Computed values

compound	space group	system	theory	remark	result	measured
Cd5ZnO6	P-3m1	-	HSE03	-	calculated maximum gap around the Fermi energy 0.797 eV; calculated highest occupied to lowest unoccupied eigenvalue gap 0.797 eV	Cd5ZnO6 (alloy, Fm-3m): optical gap 2.88 eV (film, optical absorption)
hexagonal diamond Sn(0001) surface	-	H-passivated thin film, t = 3.9 Å	DFT (PBE)	-	centre-to-centre vertical distance between the film's highest and lowest atoms other than hydrogen 0.836 Å; minimum pair distance r_min (H atoms omitted) 2.835 Å	-
AlGa5As6	R3	neutral vacancy on the arsenic sublattice (site 4 of 4), 24-atom simulation cell, with respect to the elemental phases	PBE+D3(BJ)	doubtful: it includes the strain energy of another functional's geometry	E_f 3.20 eV	-
ZrSiO4(110) surface	F-43m	11.7 Å thin film	PBE+D2	-	E_vac − E_VBM 5.53 eV	-
wurtzite GeC(10-10) surface	-	H-passivated thin film, t = 8.4 Å	HSE06@PBE	-	calculated minimum direct band gap 3.643 eV	-
TaW	Pm-3m	neutral Ta-on-W antisite, 32-atom cell	DFT (PBE)	-	density of electronic states g(E) within roughly 0.4 eV on either side of the Fermi level 0.752 states/eV per atom	-
tetragonal NbLaO4(001) surface	-	8.8 Å thin film	DFT (PBE)	-	calculated energy gap 3.90 eV	bulk NbLaO4 (monoclinic fergusonite, C2/c): band gap 4.35 eV (powder, UV-vis diffuse reflectance)
NaS2(110) surface	I-42d	6.9 Å thin film	PBE+D3	-	calculated energy gap 1.99 eV	-
Co2ZrSi2	I4/mmm	Nb substituting for Zr, 1 in 5	DFT (PBEsol)	-	a-axis length 3.683 Å; c 9.594 Å; mean dopant-site bond length (CN = 16) 2.931 Å; change in cell volume per atom -1.069 %	-
Se	P3121	neutral Se vacancy, under -0.8% of biaxial strain in the (0001) plane, 27-atom cell	DFT (PBE)	-	calculated highest occupied to lowest unoccupied eigenvalue gap 0.000 eV	-
Sn2Pb2P2BrCl	P2/m	-	DFT (PBEsol)	-	maximum zone-centre phonon frequency ω_max of the modelled cell 252.1 cm^-1; formation energy referenced to the P2/m phases of SnPbPBr and SnPbPCl -0.315 meV atom⁻¹	-
Bi2Te3-type In2Te3	R-3m	sheet, 1 layer	PBE+D3(BJ)	-	E_vac − EF 5.33 eV	-
CoTiZrSi2	I-4m2	niobium dopant on a zirconium site, 1 in every 5 substituted	DFT (PBEsol)	-	substitution energy E_sub 1.47 eV	-
ordered MoS1.5Se0.5	P2_1/m	two-dimensional (2D) nanosheet, layer number N = 1	r²SCAN+D3(BJ)	-	formation energy per atom -0.90 eV per atom	-
CSi3(11-20) surface	P3m1	5.0 Å thin film	DFT (PBE)	doubtful: it includes the strain energy of another functional's geometry	surface formation energy 0.94 J/m2	-
MnCdSe2	Cm	chlorine dopant on a selenium site (next to 3 Cd and 1 Mn), 1 in every 16 substituted	PET-OMat-S (machine-learned potential)	-	substitution energy E_sub -0.31 eV	-